Q: What does DFT (PBEsol) give for Hg2AgAu (space group Pmm2, #25) (under biaxial strain of -1.5% in the (001) plane) (remark: doubtful)?
A: The elastic strain energy is 2.752 meV per atom.

Q: What does DFT (PBEsol) give for 2H-AlP?
A: The mass density is 2.351 g cm⁻³, the average nearest-neighbor distance is 2.367 Å, the unit cell dimension a is 3.862 Å, the lattice parameter c is 6.340 Å and the average distance from the P site to its 4 nearest neighbors is 2.369 Å.
When AlP (zincblende, F-43m) is measured, the density is 2.424 g/cm³ (calculated from unit cell).

Task: estimate the MACE-MPA-0+D3(BJ) (machine-learned potential) result for InGaLu2O6 (space group P-6m2, #187).
Answer: G_VRH 66.18 GPa, E_VRH 174.9 GPa, elastic tensor component C11 250.3 GPa, elastic tensor component C12 134.9 GPa, elastic tensor component C13 123.2 GPa and elastic tensor component C33 214.2 GPa

Task: estimate the MACE-MPA-0 (machine-learned potential) result for PtRb2H4 (space group I4/mmm, #139).
Answer: bulk modulus B 20 GPa

Q: What does r2SCAN meta-GGA give for orthorhombic Cu3LaBa2O7 (under biaxial strain of +1% in the (001) plane)?
A: The DOS within ~0.4 eV of EF is 0.365 states/eV per atom and the direction-averaged in-plane stress σip (positive for tension) is 2.629 GPa.

Task: estimate the DFT (PBE) result for GeTaCSn (space group Pmm2) (at 15 GPa).
Answer: unit cell dimension a 3.076 Å, lattice parameter b 3.449 Å, lattice parameter c 6.589 Å, mass density 9.130 g cm⁻³, average nearest-neighbor distance 2.192 Å and shortest center-to-vertex distance in the Ta coordination polyhedron 2.025 Å

Task: estimate the PET-OMAD-S (machine-learned potential) result for ZrSn2SiGe4 (space group Cm, #8) (Cm ordering, 0% unlike pairs).
Answer: Debye temperature from elastic constants 220.3 K

Q: What does r2SCAN meta-GGA give for Ga3AlAs2Bi2 (space group Pm, #6)?
A: The DOS within ~0.2 eV of EF is 0.063 states/eV per atom.

Task: estimate the r2SCAN meta-GGA result for SbNbO4 (space group Cmmm, #65).
Answer: CBM effective mass 0.25 mₑ

Q: What does optB88-vdW give for NbTaTiC3 (space group P-3m1, #164) (P-3m1 ordering, 33% unlike pairs)?
A: The formation energy from the elements is -0.8 eV atom⁻¹.

Q: What does DFT-LDA give for SnSb2Se2Te2 (space group R3m, #160) (+1% [1-100] uniaxial strain)?
A: The elastic strain energy is 0.533 meV per atom and the applied uniaxial stress (σ > 0 for tension) is 0.597 GPa.

Task: estimate the r2SCAN meta-GGA result for Hf2ZrO6 (space group P-3m1) (at 10 GPa).
Answer: hole eff. mass (directional harmonic avg.) 0.705 mₑ

Q: What does r2SCAN meta-GGA give for GeC (space group I-4m2, #119)?
A: The formation energy from the elements is 0.9 eV atom⁻¹.

Q: What does DFT (PBE) give for Sr2H3I (space group P-3m1, #164) (-2% [1-100] uniaxial strain)?
A: The mean transverse strain ε_trans is 0.561 %.

Q: What does r2SCAN meta-GGA give for B2 AlNi (+2% [111] uniaxial strain)?
A: The atomic volume is 12 A^3/atom.
Measurements on unstrained AlNi (Pm-3m) find a volume of 11.96 Å³/atom (diffraction).

Q: What does PET-OMAD-S (machine-learned potential) give for HfNi2Si2 (space group I4/mmm) (+1.2% biaxial strain in the (001) plane)?
A: The atomic volume is 13 A^3/atom.